When Cu3Au-type Ni3In (+2.4% [001] uniaxial strain) is calculated with AM05, the net spin moment is 0.18 μ_B/atom.
When intermetallic HfRuCoAl (F-43m) (constrained to the HfRuIrAl lattice) is calculated with HSE06, the net spin moment is 0.00 μ_B/atom.
We ran vdW-DF2 on intermetallic ZrRhCoAl (F-43m) (remark: not the ground state) and found that its net spin moment is 0.25 μ_B/atom.
When CuNiH3 (copper nickel hydride) (Pm-3m) (constrained to the LiNiH3 lattice) is calculated with LDA, the net spin moment is 0.00 μ_B/atom.
We ran optB86b-vdW+U on intermetallic Gd3CoSn (Pm-3m) and found that its net spin moment is 4.42 μ_B/atom.
When V2SSe2Te (P3m1) is calculated with LDA, the net spin moment is 0.00 μ_B/atom.
We ran r2SCAN on D022 VPt3 (I4/mmm) ((100) biaxial strain, ε∥ = +3%, ε⊥ = 0) and found that its net spin moment is 0.28 μ_B/atom. As measured, unstrained VPt3 (I4/mmm) has a saturation moment per atom of 0.025 μB (4.2 K, high-field magnetization to 150 kOe).
When intermetallic Fe5Sn (Cmmm) is calculated with r²SCAN+rVV10, the net spin moment is 2.23 μ_B/atom.
When intermetallic Sm2ZnAl (Cmmm) is calculated with MS1, the net spin moment is 2.97 μ_B/atom.
We ran vdW-DF-C09 on MnPtO4 (I41md) (remark: not the ground state) and found that its net spin moment is 0.47 μ_B/atom.
We ran HISS on intermetallic MnCoNiSn (F-43m) (constrained to the MnCoNiAl lattice) and found that its net spin moment is 1.50 μ_B/atom. When unstrained MnCoNiSn (F-43m) is measured, the saturation moment per atom is 1.2 μB (5 K, magnetisation isotherm to 50 kOe).
When intermetallic Fe5Ga (C2/m) (+1.6% [010] uniaxial strain) is calculated with r2SCAN, the net spin moment is 2.10 μ_B/atom.
When CsCl-type FeV is calculated with r²SCAN+SOC (remark: doubtful), the net spin moment is 0.39 μ_B/atom. When FeV (Pm-3m) is measured, the saturation moment per atom is 0.49 μB (CuZn type, 0 K, ordered state).
When intermetallic TiFe2Co2Au (Imm2) (ε_biax = +1% in the (001) plane) is calculated with MVS (remark: doubtful), the net spin moment is 1.23 μ_B/atom.
When MnCd3O4 (manganese cadmium oxide) (Pmmm) is calculated with LDA, the net spin moment is 0.00 μ_B/atom.
When CaCoPtO6 (calcium cobalt platinum oxide) (P312) is calculated with HSE06, the net spin moment is 0.33 μ_B/atom.